Q: What does PBEsol give for TaPt₂ (space group #71)?
A: The K0 is 284 GPa.

Task: estimate the HSE06+D3 result for Ca₃AtI₅ (space group #146).
Answer: mass density 4.169 g/cc, average nearest-neighbor distance 3.153 Å, lattice parameter along the a axis 7.846 Å, unit-cell edge length c 21.62 Å, mean interatomic distance between astatine and its 3 nearest neighbouring atoms 3.228 Å and mean interatomic distance between iodine and its 3 nearest neighbouring atoms 3.145 Å

Q: What does r2SCAN+D3(BJ)-ATM give for Ca₂LuWO₆ (space group #12) (in the unit cell of Sr₂LuWO₆)?
A: The density of states N(E) averaged over approximately EF ± 0.2 eV is 0.480 states/eV per atom.

Q: What does PBEsol give for ordered HgSe₀.₂Te₀.₈ (space group #44) (remark: doubtful)?
A: The lattice thermal conductivity at 300 K, averaged over x, y and z is 1.240 W/mK and the directionally averaged lattice thermal conductivity at 300 K without isotope scattering is 1.242 W/mK.
Experiment gives HgSe0.2Te0.8 (alloy, zincblende, F-43m) a thermal conductivity of 0.66 W/(m K) (polycrystal, 293 K, lattice part).

Task: estimate the r²SCAN result for ordered In₀.₆Al₀.₄As₀.₆Sb₀.₄ (space group #160).
Answer: frequency of the lowest Γ-point optical mode (negative values denote imaginary frequencies) 29.98 cm-1, lattice thermal conductivity at 300 K, averaged over x, y and z 11.59 W/mK, lattice contribution to the thermal conductivity normal to the c axis at 300 K 14.16 W/mK and directionally averaged lattice thermal conductivity at 300 K without isotope scattering 11.65 W/mK

Task: estimate the SevenNet-l3i5 (machine-learned potential) result for WCr₂ (space group #227).
Answer: frequency of the lowest Γ-point optical mode (negative values denote imaginary frequencies) 70.62 cm-1

Task: estimate the r²SCAN result for Ca₂In₃Sn (space group #8).
Answer: enthalpy of formation -0.52 eV/atom

Q: What does r2SCAN+D3(BJ)-ATM give for TiGeO₄ (space group #12) (remark: doubtful: it includes the strain energy of another functional's geometry)?
A: The enthalpy of formation is -2.55 eV/atom.

Task: estimate the PET-MAD-S 1.6 (machine-learned potential) result for GaAl₄BP₆ (space group #8).
Answer: volume 19.0 Å³/atom

Q: What does r²SCAN give for Mg₃Cd₂HgTe₆ (space group #156)?
A: The mass density is 5.055 g/cc, the average nearest-neighbor distance is 2.816 Å, the lattice parameter along the a axis is 4.609 Å, the unit-cell edge length c is 22.57 Å and the ⟨d⟩ from the Te site to its 4 NNs is 2.822 Å.

Q: What does SevenNet-0 (machine-learned potential) give for HfVN₂ (space group #141) (remark: not the ground state)?
A: The elastic stiffness coefficient c44 is 38.71 GPa, the Voigt-Reuss-Hill Poisson ratio ν_VRH is 0.405, the longitudinal sound velocity vl (polycrystalline) is 5.882 km s⁻¹, the polycrystalline shear wave velocity is 2.346 km s⁻¹ and the Debye temperature from elastic constants is 361.3 K.

Task: estimate the optB88-vdW result for Ti₂As (space group #189).
Answer: enthalpy of formation -0.81 eV/atom

Q: What does r2SCAN+SOC give for face-centered cubic platinum ((110) plane strained biaxially by +0.5%)?
A: The calculated band gap Eg is 0.00 eV.
In experiments on unstrained Pt (Fm-3m), the band gap is 0 eV (a metal, no gap).

Q: What does WC give for NaLuPo₂ (space group #166)?
A: The calculated smallest direct gap is 1.238 eV.

Task: estimate the PBEsol result for InGa4Sb3P2 (space group Imm2).
Answer: enthalpy of formation -0.16 eV/atom

Task: estimate the vdW-DF result for CsLiS (space group #166) (remark: doubtful).
Answer: directionally averaged hole effective mass (harmonic mean) 2.424 m_0